Calculated properties

HISS run on LaNbPO (100) surface (No. 129), 8.0 Å film (remark: doubtful: it includes the strain energy of another functional's geometry) finished: surface energy = 1.51 J/m²
HSE06 run on Al2AsBi (No. 122) finished: calculated band gap = 1.35 eV
r2SCAN run on Mg2Cd3S4Se (100) surface (No. 44), 8.2 Å film finished: electron affinity = 3.83 eV
MACE-MPA-0 (machine-learned potential) run on Cs2AgAuBr3Cl3 (No. 42) finished: volume = 34.5 Å³ per atom
SevenNet-l3i5 (machine-learned potential) run on GaB2P3 (Imm2) finished: bulk modulus = 160 GPa
HISS run on Al2S2Se (No. 12), two-dimensional (2D) nanosheet, 2 layers finished: calculated band gap = 3.46 eV
HSE12s run on Au5Al (10-10) surface (No. 189), 17.2 Å film (remark: doubtful: it includes the strain energy of another functional's geometry) finished: surface energy = 0.96 J/m²
r2SCAN run on BaNiPdP4 (I-4m2) finished: volume = 18.7 Å³ per atom
OFR2 run on LaPtGaN (P4/nmm) finished: density of states within about 0.4 eV of the Fermi level = 0.337 states/eV per atom
vdW-DF3-opt1 run on In2GaAl4P7 (Imm2), Tl substituting for In, 1 in 4 (remark: doubtful: it includes the strain energy of another functional's geometry) finished: substitution energy = 0.97 eV
r2SCAN run on Y3TiGa12 (P4/mmm), neutral Ti-on-Y antisite (site 1 of 2), 32-atom cell, from the pure elements finished: formation energy = 1.11 eV
mBEEF run on BaMgS2 (Pmmn), (100) surface, 12.5 Å film finished: ionization energy = 5.15 eV
HSE06 run on famatinite Cu3SbS4 (No. 121), iodine dopant on a sulfur site, 1 in 16 finished: density of states within about 0.4 eV of the Fermi level = 0.084 states/eV per atom
r2SCAN run on TiAgCuAl9 (No. 99), gallium dopant on an aluminum site (next to 8 Al, 2 Cu and 2 Ti), 1 in 36 finished: density of states within about 0.4 eV of the Fermi level = 0.385 states/eV per atom
HSE06 run on SrZn2P2 (No. 139), copper dopant on a zinc site, 1 in 10 finished: calculated widest gap near the Fermi level = 0.490 eV, calculated gap between filled and empty levels = 0.000 eV; vs observed: SrZn2P2 (P-3m1): optical gap = 1.7 eV (an indirect gap, at an unstated temperature, from a diffuse-reflectance Tauc plot, on a powder)
HSE06 run on MgLa2IrO6 (010) surface (No. 14), 11.2 Å film (remark: doubtful: it includes the strain energy of another functional's geometry) finished: surface energy = 1.39 J/m²
r2SCAN run on Pd5Au2Zn2 (C2/m), (010) surface, 7.9 Å film finished: mean distance to the nearest neighbour = 2.624 Å, distance between the film's outermost nuclei = 6.042 Å, shortest distance between two atoms = 2.573 Å
r2SCAN run on Ba2MgAsSb (No. 36) finished: formation energy = -1.20 eV per atom
BEEF-vdW run on MnIr3 (No. 139), neutral iridium-on-manganese antisite defect, 32-atom cell finished: density of states within about 0.4 eV of the Fermi level = 0.947 states/eV per atom, spin polarisation near the Fermi level = 3.23 %, net spin moment of the cell = 2.399 μB, largest spin moment on one atom = 2.885 μB
DD-r²SCANH run on K2NaI3 (No. 71), neutral sodium vacancy, 30-atom cell (remark: doubtful) finished: net spin moment of the cell = 1 μB
MS-PBEl run on tetragonal KMnF3 (No. 140), gold dopant on a manganese site, 1 in 8 finished: net spin moment of the cell = 4 μB, largest spin moment on one atom = 4.582 μB
r2SCAN run on ZrVF6 (No. 139), neutral zirconium-on-vanadium antisite defect, 32-atom cell finished: net spin moment of the cell = 1 μB, largest spin moment on one atom = 2.642 μB
HSE06 run on Ca3Ir2Zn3 (001) surface (No. 63), 7.4 Å film finished: density of states within about 0.2 eV of the Fermi level = 0.147 states/eV per atom
PBEsol run on CsBr (No. 194) finished: volume = 46.0 Å³ per atom
r²SCAN+D3(BJ) run on BiPTe3 (No. 12) finished: density = 6.598 g/cm³, mean distance to the nearest neighbour = 2.772 Å, lattice constant a = 14.59 Å, lattice constant b = 4.132 Å, lattice constant c = 10.52 Å, β of the conventional cell = 98.43 °
BEEF-vdW run on In3GaAl3N7 (No. 160), neutral aluminum vacancy (site 2 of 3), 42-atom cell (remark: doubtful: the moment doesn't fit the electron count, so bands are partly filled on this k-mesh) finished: net spin moment of the cell = 2.773 μB, largest spin moment on one atom = 0.503 μB
PBEsol run on CaCu5-type LaNi5 (No. 191) (remark: doubtful: the average over energy may be far from the value at the Fermi level itself, and can even change the other way) finished: density of states within about 0.4 eV of the Fermi level = 1.221 states/eV per atom
PBEsol run on CuAg2InP2O8 (No. 12) (remark: doubtful: the cell and its end members may not have kept one structure) finished: energy of mixing from Ag3InP2O8 and Cu3InP2O8 in the C2/m structure = -23.91 meV/atom
r2SCAN run on Ti2Sn (No. 63), gallium dopant on a tin site, 1 in 12 finished: substitution energy = -0.09 eV
MGGAC run on Hf3Si2 (No. 127), iridium dopant on a silicon site, 1 in 12 finished: density of states within about 0.4 eV of the Fermi level = 0.609 states/eV per atom
TM run on Pt7Au2 (P-31m), (10-10) surface, 8.4 Å film finished: work function = 5.26 eV
PBEsol run on orthorhombic perovskite YInO3 finished: bulk modulus = 157 GPa